Formula & Space group & System & Theory & Remark & Result & experiment \\
\hline
β-Si3N4 & P63/m & +3.38% shear strain between [0001] and [11-20] & DFT (LDA) & - & calculated band gap 4.2 eV & unstrained Si3N4 (amorphous): band gap 5.0 eV (298 K) \\
ordered Hf0.75Zr0.25S2 & P2/m, No. 10 & - & DFT-r2SCAN & without LO-TO splitting & highest zone-center phonon frequency 412 cm⁻¹ & - \\
La2Pt2Hg & Immm, No. 71 & - & DFT-PBEsol & without LO-TO splitting & highest zone-center phonon frequency 145 cm⁻¹ & - \\
ScIn3AlN5 & R3m & +1% uniaxial strain along [1-100] & DFT-PBEsol & without LO-TO splitting & highest zone-center phonon frequency 721 cm⁻¹ & - \\
CdAl4Sb4Te & R3m & - & DFT (LDA) & - & hole mass (harmonic mean over directions) 0.195 m_e & - \\
Cs3TaSeTe3 & R3m, No. 160 & - & mBJ & - & mean electron effective mass 1.36 electron masses & - \\
Rh2Co3Ni & C2/m, No. 12 & -1% uniaxial strain along [001] & DFT-HSE06 & - & net magnetic moment 1.5 μB per atom & - \\
Hf2AgIn & P4/mmm, No. 123 & - & PET-OMat-S (machine-learned potential) & - & volume 21 Å³ per atom & - \\
BaMgAu2Ga & I-4m2, No. 119 & - & HSE12 & - & calculated band gap 0.0 eV & - \\
TaW3Ag2 & Cmmm, No. 65 & - & PET-OMat-S (machine-learned potential) & - & formation energy 0.3 eV per atom & - \\
Cs2CaI2Cl2 & I4/mmm, No. 139 & - & DFT-HSE06 & - & hole mass (harmonic mean over directions) 1.198 m_e & - \\
zirconium trisulfide & P21/m, No. 11 & +1.5% uniaxial strain along [010] & GFN1-xTB (tight binding) & doubtful: it relaxed to a cell whose proportions differ from the given one's by over 8% & lowest optical phonon at the zone centre (negative if imaginary) 78.56 cm⁻¹ & - \\
LaPt2Si & R-3m & - & r²SCAN+SOC & - & density of states within about 0.2 eV of the Fermi level 0.418 states/eV per atom; mean Fermi velocity 5.938 10⁵ m/s & - \\
TlCu3SeS & C2/m, No. 12 & - & DFT-r2SCAN & - & density 7.397 g/cm³; mean distance to the nearest neighbour 2.460 Å; lattice constant a 14.41 Å; lattice constant b 3.869 Å; lattice constant c 8.714 Å; β of the conventional cell 110.7 ° & - \\
cubic BaZrO3 & Pm-3m & +2% uniaxial strain along [001] & DFT-PBEsol & without LO-TO splitting & highest zone-center phonon frequency 512 cm⁻¹ & unstrained BaZrO3 (cubic perovskite, Pm-3m): highest zone-centre phonon 516 cm⁻¹ (single crystal, infrared reflectivity with Kramers-Kronig analysis) \\
ordered Ti2Ge0.5Si0.5C & P-6m2, No. 187 & - & mBEEF & - & density of states within about 0.2 eV of the Fermi level 0.383 states/eV per atom & - \\